First-principles data

[PBE] SnSiC2 (P3m1), neutral Sn-on-Si antisite (site 3 of 3), 36-atom cell, from the pure elements (remark: doubtful: it includes the strain energy of another functional's geometry): defect formation energy = 1.86 eV
[PW91] NiRuSi4 (P4/mmm): density of states N(E) averaged over approximately EF ± 0.2 eV = 0.355 states/eV per atom
[PBEsol] NbO4Y (P2_1): effective mass of electrons = 1.48 m_e
[PBE] O2Sn (P3_221), (0001) surface plane, 6.3 Å film: CBM depth below vacuum = 6.28 eV [measured: O2Sn (P42/mnm): electron affinity 4.5 eV]
[PBE] anatase-type O2Zr (I4_1/amd), (001) surface plane, 8.1 Å film: specific surface energy = 1.10 J/m^2 [measured: O2Zr (monoclinic, P21/c): mean surface energy 3.4 J/m² (surface enthalpy, anhydrous surface, averaged over facets, calorimetry on nanoparticles)]
[MACE-MPA-0 (machine-learned potential)] CoGa12Ir3 (Amm2): V/N = 17.4 Å³ per atom
[PBE+D3(BJ)] PtSeTe (P3m1), freestanding sheet, 1 layer: mean nearest-neighbour (NN) spacing = 2.597 Å, distance between the outermost atomic planes = 2.733 Å, lattice parameter along the a axis = 3.846 Å
[PBE] Ge2Mg6Si (Immm), (100) surface plane, 4.5 Å film: VBM depth below vacuum = 3.76 eV
[rev-vdW-DF2] TeZn, (110) surface plane, 4.3 Å film: specific surface energy = 0.32 J/m^2 [measured: surface energy 0.56 J/m² ((110) face, fracture energy, fracture experiments)]
[MACE-MPA-0 (machine-learned potential)] β-P4Ru (P-1): V/N = 15.6 Å³ per atom [measured: volume 15.44 Å³/atom (diffraction)]
[PBE+D3(BJ)] GaIn3SSe3 (P3m1), substitutional arsenic on the sulfur site (As(S)), 1 in 4 (remark: doubtful: the moment doesn't fit the electron count, so bands are partly filled on this k-mesh): total magnetization of the cell = 0.556 Bohr magnetons, max. atomic spin moment ms = 0.060 Bohr magnetons
[r2SCAN] hcp La (P6_3/mmc), (0001) surface plane, 6.0 Å film: mean nearest-neighbour (NN) spacing = 3.568 Å, film thickness (nucleus to nucleus) = 2.803 Å, shortest nearest-neighbor distance = 3.568 Å
[PBE] BiGaO3 (C2/m), (001) surface, 13.8 Å film: specific surface energy = 0.33 J/m^2
[PBE] Ag5GaTa2 (P-4m2): formation enthalpy = 0.36 eV atom⁻¹
[LDA] PbCdTe2 (R-3m): lattice parameter along the a axis = 4.354 Å, cell length c = 21.28 Å
[PBE] ZrTiO4 (C2/m), (100) surface, 10.3 Å film: mean nearest-neighbour (NN) spacing = 1.981 Å, film thickness (nucleus to nucleus) = 9.107 Å, shortest nearest-neighbor distance = 1.919 Å